{"formula": "cristobalite-type BPO4", "sg": "I-4", "measured": "volume 10.38 Å³/atom (diffraction)", "xc": "vdW-DF2", "mean atomic volume [Å^3/atom]": 10.9}
{"formula": "TlTaS3", "sg": "Pnma", "xc": "MS2", "ΔEf [eV/atom]": -0.81}
{"formula": "Lu5Sn3", "sg": "P6_3/mcm", "xc": "optB86b-vdW", "lattice constant a [Å]": 8.682, "unit-cell edge length c [Å]": 6.311}
{"formula": "HgCr2S4", "sg": "Fd-3m", "measured": "ordered moment 2.7 μB (for Cr, 1.5 K, neutron powder diffraction)", "xc": "r2SCAN meta-GGA", "spin moment per Cr atom [μB]": 2.80}
{"formula": "Ba5In4Te4S7", "sg": "Imm2", "xc": "r²SCAN+rVV10", "ΔEf [eV/atom]": -1.57}
{"formula": "wurtzite ZnS", "sg": "P63mc", "measured": "ZnS (cubic, F-43m): electronic permittivity 5.1 (298 K)", "xc": "RPBE", "high-frequency dielectric constant ε∞": 5.72}
{"formula": "CsInTe2", "sg": "C2/c", "xc": "r²SCAN0", "lattice constant a [Å]": 12.499, "unit-cell parameter b [Å]": 12.500, "unit-cell edge length c [Å]": 18.224, "angle between the a and c axes [°]": 99.86}
{"formula": "Ba2V2Te2O11", "sg": "P21/m", "xc": "r²SCAN0", "lattice constant a [Å]": 7.502, "unit-cell parameter b [Å]": 7.641, "unit-cell edge length c [Å]": 9.598, "angle between the a and c axes [°]": 93.93}